Heusler Rh2CuSn in Fm-3m by SCAN => V/N 14 Å³/atom [expt.: volume 14.51 Å³/atom (diffraction)]
spodumene (LiAlSi<sub>2</sub>O<sub>6</sub>) by vdW-DF3-opt2 => V/N 10 Å³/atom [expt.: volume 9.73 Å³/atom (297 K, diffraction)]